First-principles data

orthorhombic VMnGa₅ [Cmmm] | r2SCAN meta-GGA | atomic volume 15.0 Å^3/atom
Al2TiN3 [P-3m1] | r2SCAN meta-GGA | atomic volume 8.7 Å^3/atom
cubic Ti₄O₃N [Pm-3m] | r2SCAN meta-GGA | atomic volume 9.7 Å^3/atom
LiMgAuSn [F-43m] | r²SCAN+rVV10 | atomic volume 17.9 Å^3/atom; vs expt.: volume = 16.89 Å³/atom (diffraction)
orthorhombic CsKTe₃ [Cmc2₁] | HSE06 hybrid DFT | atomic volume 43.9 Å^3/atom
orthorhombic BaCoSi₂ [Cmcm] | r2SCAN meta-GGA | atomic volume 20.9 Å^3/atom
triclinic Rb₂Sb₄S₇ [P-1] | r²SCAN+rVV10 | atomic volume 30.3 Å^3/atom; vs expt.: Rb2Sb4S7 (P21/c): volume = 28.39 Å³/atom (diffraction)
triclinic BaAl₂SiS₆ [P1] | HSE06 hybrid DFT | atomic volume 23.2 Å^3/atom
tetragonal K₂BaSb₂O₇ [I4/mmm] | r2SCAN meta-GGA | atomic volume 14.7 Å^3/atom
MAX-phase Nb₂GaC | r2SCAN meta-GGA | atomic volume 14.4 Å^3/atom
MnNi9Ga2 [P4/mmm] | r2SCAN meta-GGA | atomic volume 11.1 Å^3/atom
HfCr2 [Fd-3m] | r2SCAN meta-GGA | atomic volume 15.7 Å^3/atom
monoclinic Y₂O₂(O₂) [C2/m] | r2SCAN meta-GGA | atomic volume 12.9 Å^3/atom; vs expt.: Y2O2(O2) (P21/c): volume = 17.16 Å³/atom (diffraction)
cubic RbSrBO₃ [P2₁3] | r2SCAN meta-GGA | atomic volume 19.1 Å^3/atom
tetragonal Li₂CaSiSe₄ [I-42m] | r²SCAN+rVV10 | atomic volume 22.2 Å^3/atom
tetragonal YTaGe [P4/nmm] | r2SCAN meta-GGA | atomic volume 21.1 Å^3/atom
monoclinic CsNaZn₃O₄ [Cm] | r2SCAN meta-GGA | atomic volume 14.2 Å^3/atom
tetragonal ZnBe₃Te₄ [I-42m] | r²SCAN+rVV10 | atomic volume 23.7 Å^3/atom
rhombohedral AlAsO₃ [R-3] | HSE06 hybrid DFT | atomic volume 14.5 Å^3/atom
TaMn2B4 [Immm] | r2SCAN meta-GGA | atomic volume 8.8 Å^3/atom
Y2Te3 [Fddd] | r2SCAN meta-GGA | atomic volume 35.4 Å^3/atom
Fe3Pt4Al [Pmmm] | r2SCAN meta-GGA | atomic volume 14.0 Å^3/atom
hexagonal NaNbO₂ [P6₃/mmc] | r2SCAN meta-GGA | atomic volume 10.9 Å^3/atom; vs expt.: volume = 11.01 Å³/atom (diffraction)
rhombohedral Sc₄P₃Te [R-3m] | r2SCAN meta-GGA | atomic volume 20.3 Å^3/atom
double perovskite Ca₂FeWO₆ | r²SCAN+U | atomic volume 11.8 Å^3/atom
orthorhombic Rb₂NaTaSe₄ [Fddd] | r²SCAN+rVV10 | atomic volume 34.6 Å^3/atom
orthorhombic Tl₂Sr₂O₅ [Cmc2₁] | r2SCAN meta-GGA | atomic volume 15.7 Å^3/atom
rhombohedral RaSrNBr [R-3m] | r²SCAN+rVV10 | atomic volume 27.5 Å^3/atom
monoclinic VP₄ [C2/c] | r2SCAN meta-GGA | atomic volume 16.6 Å^3/atom
orthorhombic Al₅O₃N₃ [Pmm2] | r2SCAN meta-GGA | atomic volume 11.3 Å^3/atom
V6O13 [C2/m] | HSE06 hybrid DFT | atomic volume 11.4 Å^3/atom; vs expt.: volume = 11.49 Å³/atom (diffraction)
orthorhombic Nd₂Ti₃O₈I₂ [Pbcn] | DFT (PBEsol) | atomic volume 16.3 Å^3/atom